Computed values

orthorhombic OsB2, (100) slab, 8.6 Å film by PBE -> electronic DOS in a window of about ±0.2 eV centered on the Fermi energy 0.233 states/eV per atom
TiHfO4 (C2/m, No. 12), (001) slab, 19.5 Å film by PET-OMat-S (machine-learned potential) -> surface energy γ 1.14 J m⁻²
GaAl4InN6 (P1, No. 1) by PET-MAD-S 1.6+D3(BJ) (machine-learned potential) -> volume per atom 11.2 A^3/atom
RbCl (Pm-3m, No. 221), (110) slab, 13.7 Å film by HSE06@PBE -> electron affinity χ 0.93 eV; vs expt.: RbCl (Fm-3m): electron affinity 0.5 eV (film, photoelectric yield with synchrotron radiation)
GaInB6Sb8 (Amm2, No. 38) by PET-OMat-S (machine-learned potential) -> volume per atom 21.4 A^3/atom
akimotoite (MgSiO3) (R-3, No. 148), (11-20) slab, 7.1 Å film by HSEsol -> IP 7.82 eV
L10 FeNi (P4/mmm) by PBEsol -> formation energy -0.05 eV/atom
low cristobalite (SiO2), (001) slab, 8.8 Å film by r2SCAN (remark: doubtful: it includes the strain energy of another functional's geometry) -> surface energy γ 2.15 J m⁻²; vs expt.: SiO2 (phase not stated): mean surface energy 0.287 J/m² (surface free energy in vacuo)
PdTiMoS6 (Cm), sheet, 2 layers by PBE+D3(BJ) -> cleavage energy 0.61 J m⁻²
InTe (P6_3/mmc, No. 194), ultrathin sheet, 3 layers by PBE+D3 (remark: doubtful) -> average electron effective mass 0.12 m₀
Si2GeO6 (C2, No. 5) by rigid-ion Morse (force field) -> volume per atom 13.7 A^3/atom
GaIn3N2As2 (Cmm2, No. 35) by MACE-MPA-0 (machine-learned potential) -> formation energy 0.01 eV/atom
In3Al3Sb3PAs2 (Cm) by PBEsol -> formation energy -0.16 eV/atom
TiZrBa2O6 (Fm-3m, No. 225), Pb incorporated on the Ba sublattice, 1 in 8 by PBEsol (remark: doubtful: it includes the strain energy of another functional's geometry) -> substitution energy E_sub 4.30 eV
FePd (R-3m), (11-20) surface, 8.2 Å film by PBE (remark: doubtful) -> electron spin polarization in an energy window around EF -66.28 %
Ga2SeS (P3m1) by HSE06@PBE -> calculated lowest direct bandgap 1.880 eV
Sb4S3Te3 (Cm), sheet, 1 layer by PBE+D3(BJ) -> cleavage energy 0.45 J m⁻²
MoTiZr2Si8 (P2, No. 3) by SevenNet-0 (machine-learned potential) -> formation energy -0.57 eV/atom
Zr2ScCN2 (P3m1, No. 156), neutral missing C atom, 24-atom cell, from the pure elements by PBEsol -> ΔEf 1.23 eV
HgSO4 (Pmn2_1, No. 31), (100) slab, 16.4 Å film by PBEsol -> surface energy γ 0.32 J m⁻²
Cd4SSe2Te (Pm, No. 6) by PBE0 -> calculated largest gap near EF 1.954 eV, calculated HOMO-LUMO gap 1.954 eV
CoMoSi (F-43m, No. 216), (110) slab, 3.9 Å film by r2SCAN -> magnetization M 0.28 Bohr magnetons per atom
PbPt, (10-10) surface slab, about 11 Å thick, with Sn for the outermost Pb by PBE -> workfunction 4.34 eV
ZnMg2S3 (I-4m2, No. 119) by LDA -> volume per atom 21.1 A^3/atom
PtPBr (P3m1), neutral Pt-on-Br antisite, 27-atom cell, from the pure elements by rev-vdW-DF2 -> ΔEf 2.05 eV
RuAl2 (I4/mmm) by r2SCAN -> unit-cell parameter a 3.122 Å, unit-cell parameter c 8.440 Å
Co7Fe (P-6m2, No. 187) by SevenNet-l3i5 (machine-learned potential) -> modulus of rigidity (Hill average) 72.09 GPa, Young's modulus (Voigt–Reuss–Hill average) 178.0 GPa, highest zone-center phonon frequency of the computed cell 277.6 cm^-1, ΔE_mix vs. P63/mmc Co and P63/mmc Fe -19.82 meV per atom, polycrystalline Poisson's ratio ν (Hill average) 0.234, longitudinal wave velocity of the polycrystalline aggregate 4.809 km/s
TiHfS2Se2 (Pm, No. 6), Bi incorporated on the Se sublattice (next to 1 Hf and 2 Ti), 1 in 8 by PET-OMAD-S (machine-learned potential) (remark: doubtful: it includes the strain energy of another functional's geometry) -> substitution energy E_sub 2.12 eV
Rb5H4Cl (I4/mmm, No. 139), (001) slab, 12.4 Å film by PBE -> height difference between the highest and lowest nuclei in the film 9.884 Å, separation of the closest pair of atoms 2.848 Å
TaZrHf2Si8 (C222, No. 21) by PBE (remark: doubtful) -> alloy formation enthalpy from the F222 parent compounds HfZrSi4 and HfTaSi4 -1.977 meV per atom
GeSi3 (P2/m, No. 10), (100) slab, 19.2 Å film, hydrogen-capped by PET-OMAD-S (machine-learned potential) -> surface energy referenced to the bulk and molecular H2 0.183 J m⁻²
tetragonal BaNi2As2 (I4/mmm), (101) surface, 7.7 Å film by PBEsol -> workfunction 4.05 eV